Calculated properties

compound & symmetry & lab value & functional & average volume per atom [Å^3/atom] \\
\hline
Ga2InN3 & Cmc21, No. 36 & - & PET-OMat-S (machine-learned potential) & 13.1 \\
alpha-Bi2O3 & - & volume 16.51 Å³/atom (diffraction) & DFT (r2SCAN) & 16.6 \\
AsIn2Sb & P3m1, No. 156 & - & PET-OMAD-S (machine-learned potential) & 31.4 \\
Br2CdI2Sn & C2/m, No. 12 & - & rev-vdW-DF2 & 35.4 \\
Sb2STe2 & R3m & - & SevenNet-l3i5+D3(BJ) (machine-learned potential) & 28.1 \\
NbRu2ScSi2 & Pmn21, No. 31 & - & PET-OMat-S (machine-learned potential) & 15.5 \\
Al3As2Sb & I-4m2, No. 119 & - & SevenNet-l3i5 (machine-learned potential) & 26.0 \\
N5Sc3Y2 & C2/m, No. 12 & - & PET-MAD-S 1.6 (machine-learned potential) & 12.7 \\
Al4P3As & Cm & - & PET-MAD-S 1.6 (machine-learned potential) & 21.1 \\
S3SeTeZn5 & Imm2, No. 44 & - & PET-MAD-S 1.6+D3(BJ) (machine-learned potential) & 21.5 \\
PdSe & P63/mmc, No. 194 & PdSe (P42/mbc): volume 19.50 Å³/atom (153 K, diffraction) & DFT (r2SCAN) & 18.4 \\
BaPbSO5 & Cm & - & DFT (r2SCAN) & 16.7 \\
SnSiO4 & Cmmm & - & DFT (PBEsol) & 10.0 \\
BN & P-6m2, No. 187 & BN (F-43m): volume 5.91 Å³/atom (diffraction) & optB86b-vdW & 8.8 \\
TiWMo2Al12 & P-1 & - & PET-OMat-S (machine-learned potential) & 15.3 \\
BNbO4 & I41/amd & volume 8.81 Å³/atom (diffraction) & DFT (PBEsol) & 8.8 \\
Sc4SeTe5 & Cm, No. 8 & - & rev-vdW-DF2 & 28.2 \\
Ge4HfO16Si2Sn & C2/m, No. 12 & - & DFT (r2SCAN) & 9.6 \\
As2Fe2Rb & I4/mmm, No. 139 & - & DFT (PBEsol) & 19.8 \\
In2AsP & P-4m2 & - & PBE+D3(BJ) & 27.2 \\
CN2TiW2 & P-6m2, No. 187 & - & DFT (r2SCAN) & 10.1 \\
LaNbO4 & I41/a, No. 88 & LaNbO4 (C2/c): volume 13.95 Å³/atom (diffraction) & PET-OMAD-S+D3(BJ) (machine-learned potential) & 13.9 \\
Mg2S3SeZn2 & P3m1, No. 156 & - & WC & 22.2 \\
NbP & I41md, No. 109 & - & DFT (r2SCAN) & 16.0 \\